Al3Ni2Pt in P4/mmm, No. 123 was studied in r²SCAN, where its density of states within about 0.2 eV of the Fermi level equals 0.368 states/eV per atom, its Drude plasma energy (mean over directions) equals 6.769 eV, its Drude plasma energy (in the basal plane) equals 7.029 eV, its Drude plasma energy (along c) equals 6.214 eV, its resistivity times mean free path, ρλ (mean over directions) equals 8.480 10⁻¹⁶ Ω m² and its resistivity times mean free path, ρλ (in the basal plane) equals 7.863 10⁻¹⁶ Ω m². Within PET-OMat-S (machine-learned potential), CrYF6 in Fm-3m, No. 225 is found to have a longitudinal speed of sound in a polycrystal of 6.712 km/s, a transverse speed of sound in a polycrystal of 3.545 km/s and an elastic Debye temperature of 454.1 K. Within r²SCAN, NiFeHfSi2 in I-4m2, No. 119 (uniaxial strain ∥ [001]: -2.4%) is found to have a mean transverse strain of 0.748 %. Au2P2Se3S in Cm, No. 8 was studied in optB88-vdW (remark: doubtful: the cell and its end members may not have kept one structure), where its energy of mixing from AuPS2 and AuPSe2 in the Pm structure equals 15.58 meV/atom. Within PET-MAD-S 1.6 (machine-learned potential), La2CuN2 in I4/mmm, No. 139 is found to have an elastic constant C44 of 32.24 GPa, a Poisson's ratio (Hill average) of 0.300, a longitudinal speed of sound in a polycrystal of 4.875 km/s, a transverse speed of sound in a polycrystal of 2.606 km/s and an elastic Debye temperature of 335.4 K. Mn2MgO8 in P-3m1, No. 164 was studied in optB86b-vdW+U, where its volume equals 13.5 Å³/atom. Within GGA-PBEsol, Zn2Pt3W in P4/mmm, No. 123 is found to have a bulk modulus of 228 GPa. NaRbO in F-43m, No. 216 was studied in MVS (remark: doubtful), where its hole mass (harmonic mean over directions) equals 3.508 m_e. Within PET-OMat-S (machine-learned potential), Ga4HgZnAg2Y2 in C222, No. 21 is found to have a volume of 20.1 Å³/atom. wurtzite MgTe in P63mc, No. 186 was studied in HSE06, where its calculated band gap equals 3.31 eV. Experiment gives it a band gap of 3.49 eV (β, wurtzite, direct). MgIn2S4 in I-42m (on the lattice of MgIn2Se4) was studied in r²SCAN+D3(BJ), where its mean electronic relative permittivity equals 4.630 and its long-wavelength refractive index (mean over directions) equals 2.152. AgKCsSb in Ama2, No. 40 was studied in GGA-PBEsol, where its volume equals 37.1 Å³/atom. CuIr in P4/nmm, No. 129 was studied in LDA, where its density of states within about 0.2 eV of the Fermi level equals 0.721 states/eV per atom, its mean Fermi velocity equals 3.400 10⁵ m/s, its shear modulus (Hill average) equals 123.5 GPa, its Young's modulus (Hill average) equals 321.8 GPa, its elastic constant C11 equals 469.4 GPa and its elastic constant C12 equals 190.2 GPa. Within GGA-PBEsol, Ru2Ir in I4/mmm, No. 139 is found to have a resistivity times mean free path, ρλ (in the basal plane) of 4.056 10⁻¹⁶ Ω m² and a resistivity times mean free path, ρλ (along c) of 5.351 10⁻¹⁶ Ω m². Within GGA-PBEsol, AlScN2 in P2/m, No. 10 is found to have a volume of 9.8 Å³/atom. Within GGA-PBEsol, Cr2MnTe4 in P-1, No. 2 is found to have a density of 6.968 g/cm³, a mean distance to the nearest neighbour of 2.698 Å, a lattice constant a of 3.954 Å, a lattice constant b of 6.811 Å, a lattice constant c of 7.082 Å and a mean distance from the Te site to its first shell of neighbours of 2.729 Å. Within MACE-MPA-0 (machine-learned potential), NiV2In3Se6 in P-62m, No. 189 is found to have a volume of 22.7 Å³/atom. MgRaPH in P3m1, No. 156 was studied in PET-MAD-S 1.6 (machine-learned potential), where its lowest optical phonon at the zone centre (negative if imaginary) equals 102.5 cm⁻¹. HSF in P212121 was studied in HSE06+D3, where its lowest optical phonon at the zone centre (negative if imaginary) equals 43.80 cm⁻¹. Within HSE06, GaPdO2 in R-3m, No. 166 is found to have a density of states within about 0.4 eV of the Fermi level of 0.081 states/eV per atom. Within r²SCAN+D3(BJ), trigonal Se in P3121 (-0.8% biaxial strain in the (11-20) plane) (remark: doubtful: two programs disagree under rev-vdW-DF2) is found to have a lattice constant a of 4.302 Å. Measurements on unstrained Se (γ, hexagonal, P3121) find a = 4.36 Å. Within HSE06, Mg2SnSiAs4 in I-4 (on the lattice of Cd2SnSiAs4) is found to have a calculated smallest direct gap of 1.711 eV. Within GGA-PBEsol, rock-salt PbSe is found to have a shear modulus (Hill average) of 30.18 GPa, a Young's modulus (Hill average) of 76.26 GPa, an elastic constant C11 of 138.6 GPa, an elastic constant C12 of 11.30 GPa and an elastic constant C44 of 17.36 GPa. In experiments on PbSe (Fm-3m), the shear modulus is 25.3 GPa (300 K, from measured sound speeds, ultrasonic pulse-echo), the Young's modulus is 64.8 GPa, the C11 is 123.7 GPa (rock salt, 298 K), the C12 is 19.3 GPa (300 K) and the C44 is 16.42 GPa (rock salt, 195.8 K). AuMoZr2 in Fm-3m, No. 225 ((001) in-plane biaxial strain of +3%) was studied in HISS, where its density of states within about 0.2 eV of the Fermi level equals 0.748 states/eV per atom, its mean Fermi velocity equals 4.021 10⁵ m/s, its energy relative to the unstrained cell equals 25.88 meV/atom and its mean in-plane stress, positive in tension equals 7.182 GPa. Within PET-OMat-S (machine-learned potential), ZnMg3O4 in Pmm2, No. 25 ((001) in-plane biaxial strain of +1.5%) is found to have a volume of 11.6 Å³/atom. Hg4BeSSe4 in R3m, No. 160 was studied in GGA-PBEsol, where its energy of formation equals -0.25 eV/atom. ZnHg3S4 in P-43m, No. 215 was studied in PET-OMAD-S (machine-learned potential), where its mean lattice thermal conductivity at 300 K equals 0.976 W/(m K) and its mean lattice thermal conductivity at 300 K with a single isotope of each element equals 0.982 W/(m K). CuCdCa4O6 in C2/m, No. 12 was studied in HSE03, where its calculated band gap equals 2.35 eV. Hg8S6TeSe in Pm was studied in r²SCAN, where its mean distance from Se to its 4 nearest neighbours equals 2.684 Å and its mean distance from Te to its 4 nearest neighbours equals 2.807 Å. SnK2GeBr6 in R3, No. 146 (in the unit cell of Ag2SnGeBr6) was studied in GGA-PBEsol, where its calculated band gap equals 0.27 eV. zinc-blende SiGe in F-43m, No. 216 (uniaxial strain ∥ [110]: +1.5%) was studied in MS2, where its energy relative to the unstrained cell equals 2.495 meV/atom and its uniaxial stress, positive in tension equals 2.326 GPa. Within r²SCAN+D3(BJ)-ATM, TlCs3Cl4 in I4/mmm, No. 139 is found to have a mean electronic relative permittivity of 2.681, a long-wavelength refractive index (mean over directions) of 1.637 and a birefringence (extraordinary less ordinary index) of -0.001.